DFT results

Formula	Symmetry	System	Functional	Remark	Maximum site-projected spin moment [μ_B]	lab value
CrSiTe3	R-3	ultrathin sheet, 2L	rVV10	-	3.003	-
BC17	-	ultrathin sheet	hybrid DFT (HSE06)	doubtful	0.000	-
Hf3O8Sn	Immm	neutral Hf monovacancy (VHf) (site 2 of 2), 24 atoms/cell	DFT (PBE)	-	0.807	-
rhombohedral CrCl3	R-3	-	r2SCAN+rVV10	-	2.666	ordered moment 2.86 μB (single crystal, for Cr, 5.5 K, single-crystal neutron diffraction)
Ba5O6Sr	C2/m	substitutional Rb on the Ba site (RbBa) (site 1 of 3), site fraction 1/10	SCAN	-	0.119	-
BaNiO6SrW	F-43m	-	PBEsol+U	-	1.721	-
α-Br3Ti	-	ultrathin sheet, 1 ML	hybrid DFT (HSE06)	-	0.860	-
ordered AlSe0.75S0.25	P3m1	substitutional As on the S site (AsS), dopant: As, 25%	PBE+D3(BJ)	-	0.143	-